- NaMgP (P-6m2): DFT (r2SCAN) volumetric mass density 1.819 g cm⁻³, mean distance to the closest neighbouring atom 2.754 Å, lattice parameter a 4.255 Å, c 4.557 Å, average nearest-neighbor distance at the 3-coordinate Mg site 2.456 Å
- L10 FePt (P4/mmm), at 3 GPa: hybrid DFT (HSE06) DOS near EF (about ±0.2 eV) 0.408 states/eV per atom, electron spin polarization in an energy window around EF -47.87 %, largest on-site spin moment 3.482 Bohr magnetons [observed: FePt (P4/mmm): ordered moment = 2.8 μB (for Fe, by neutron diffraction, on a bulk sample)]
- ordered Mg0.6Zn0.4O (C2/m), +1.5% biaxial strain in the (010) plane: hybrid DFT (HSE06) (remark: without LO-TO splitting) highest phonon wavenumber at q = 0 (without LO–TO splitting) 563 1/cm
- beta-SeO2 (Pmc2_1), +0.8% biaxial strain in the (001) plane: optB88-vdW energy difference ΔE with respect to the unstrained lattice 0.316 meV/atom, average in-plane stress (σxx + σyy)/2 (tensile > 0) 0.580 GPa
- ZrGe2 (Fddd): PET-OMAD-S (machine-learned potential) ΔEf -0.64 eV atom⁻¹
- TaSi2CGe2 (Imm2): DFT (r2SCAN) lowest zone-centre optic mode frequency (negative when imaginary) 28.71 1/cm
- CsCuSe (Cmcm), +2.4% uniaxial strain along [100], other dimensions held: DFT (r2SCAN) (remark: without LO-TO splitting) highest phonon wavenumber at q = 0 (without LO–TO splitting) 330 1/cm
- MgAgInSn (P3m1): DFT-PBEsol bulk modulus K 51 GPa
- AgTl4AlSe8 (P-42m): hybrid DFT (HSE06) (remark: doubtful) harmonic mean of the directional hole effective masses 0.328 m0
- C40 TaGe2, at 5 GPa: DFT-PBEsol (remark: without LO-TO splitting) highest phonon wavenumber at q = 0 (without LO–TO splitting) 262 1/cm
- MgSiSb2 (Pna2_1): DFT (r2SCAN) total (electronic + ionic) dielectric constant 12.0
- MgSnO3 (P2_1/m), -2.4% uniaxial strain along [010], other dimensions held: PET-OMat-S (machine-learned potential) energy difference ΔE with respect to the unstrained lattice 5.806 meV/atom, axial stress under uniaxial loading (tensile positive) -5.804 GPa
- CaS3 (Aea2): DFT-PBEsol calculated smallest valence-to-conduction band gap at the same k-point 0.673 eV
- BeCd4Se5 (I-4): MACE-MPA-0 (machine-learned potential) mean atomic volume 26.9 Å^3/atom
- CsRbSe (F-43m): BEEF-vdW Poisson's ratio (Hill) 0.318, polycrystalline longitudinal sound velocity 2.380 km s⁻¹, transverse wave speed cT in a polycrystalline solid 1.228 km s⁻¹, Debye temperature (elastic) 111.3 K
- ordered Ba0.25Sr0.75O2 (Immm): DFT (r2SCAN) ΔEf -2.07 eV atom⁻¹
- CaO2 (Immm), -1.5% biaxial strain in the (100) plane: DFT (LDA) energy difference ΔE with respect to the unstrained lattice 3.123 meV/atom, average in-plane stress (σxx + σyy)/2 (tensile > 0) -2.852 GPa
- Sn2Pb3Se2Te3 (R3m): MACE-MPA-0 (machine-learned potential) lowest zone-centre optic mode frequency (negative when imaginary) 26.82 1/cm
- Ba5SrZn2 (I4/mmm): hybrid DFT (HSE06) DOS near EF (about ±0.4 eV) 0.979 states/eV per atom, G_Hill 8.84 GPa, VRH Young's modulus 21.51 GPa, highest Γ-point phonon frequency of the simulation cell 96.61 1/cm, energy of mixing ΔE_mix (reference states: Sr3Zn and Ba3Zn, both in space group P4/mmm) -8.080 meV/atom, Poisson's ratio (Hill) 0.216
- Ba2CoAl (R3m): DFT (r2SCAN) volumetric mass density 4.141 g cm⁻³, mean distance to the closest neighbouring atom 2.921 Å, lattice parameter a 4.290 Å, c 27.22 Å, average nearest-neighbor distance at the 3-coordinate Al site 2.477 Å
- ZnAl2SnN4 (Pm): DFT (r2SCAN) lowest zone-centre optic mode frequency (negative when imaginary) 115.8 1/cm
- CsAuF6 (R-3), -3% biaxial strain in the (10-10) plane: r²SCAN+D3(BJ)-ATM total (electronic + ionic) dielectric constant 4.1
- Li6PO5Cl (F-43m): HSE06+BSE exciton binding energy (lowest direct state) 0.989 eV, energy of the lowest optically active exciton 6.203 eV, index of refraction at 589 nm (excitons included) 1.730
- CsKWO2F4 (Cm), +1.5% biaxial strain in the (001) plane: DFT-PBEsol lowest zone-centre optic mode frequency (negative when imaginary) 28.84 1/cm, average high-frequency dielectric constant 2.510, mean long-wavelength refractive index 1.584